According to PBEsol, Ga7P2As3Sb2 in R3m, no. 160 (on the lattice of In7P2As3Sb2) (remark: without LO-TO splitting) has a highest Γ-point phonon frequency of 271 cm⁻¹.
At the HSE06 level, TiAl3-type Pd3In in I4/mmm (+2.25% uniaxial strain along [110]) (remark: without LO-TO splitting) shows a highest Γ-point phonon frequency of 198 cm⁻¹.
At the GFN1-xTB (tight binding) level, spinel ZnGa2O4 in Fd-3m (remark: without LO-TO splitting) shows a highest Γ-point phonon frequency of 508 cm⁻¹. As measured, it has a highest zone-centre phonon of 714 cm⁻¹ (Raman).
At the PBEsol level, zinc blende MgSe (+1.5% biaxial strain in the (111) plane) (remark: without LO-TO splitting) shows a highest Γ-point phonon frequency of 264 cm⁻¹.
At the PBEsol level, C40 VSi2 in P6222, no. 180 (-1.2% uniaxial strain along [11-20]) (remark: without LO-TO splitting) shows a highest Γ-point phonon frequency of 429 cm⁻¹.
According to HSE06, BaNi2As2 in P-3m1, no. 164 (remark: without LO-TO splitting) has a highest Γ-point phonon frequency of 293 cm⁻¹. When BaNi2As2 (tetragonal ThCr2Si2-type, I4/mmm) is measured, the highest zone-centre phonon is 235.2 cm⁻¹ (single crystal, 300 K, polarised Raman scattering).
At the PBEsol level, Cd2Mg2SeTe3 in P3m1 (+1.5% shear strain between [1-100] and [11-20]) (remark: without LO-TO splitting) shows a highest Γ-point phonon frequency of 269 cm⁻¹.
According to r2SCAN+D3(BJ), ZrSn2S4Se2 in P3m1, no. 156 (at 1 GPa) (remark: without LO-TO splitting) has a highest Γ-point phonon frequency of 354 cm⁻¹.
At the CHGNet 0.3.0 (machine-learned potential) level, TaNbPt2Pd8 in C2/m (+3% uniaxial strain along [100]) (remark: without LO-TO splitting) shows a highest Γ-point phonon frequency of 150 cm⁻¹.
At the PET-OMat-S (machine-learned potential) level, SrPtTe in I41md, no. 109 (on the lattice of BaPtTe) (remark: without LO-TO splitting) shows a highest Γ-point phonon frequency of 146 cm⁻¹.
According to r²SCAN, CdSn4S5 in R-3m, no. 166 (remark: doubtful: differences from other cells or methods may come from unequal k-meshes, smearings or other settings; without LO-TO splitting) has a highest Γ-point phonon frequency of 239 cm⁻¹.
At the HSE06 level, YCu4Zn2 in I4/mmm, no. 139 (remark: without LO-TO splitting) shows a highest Γ-point phonon frequency of 257 cm⁻¹.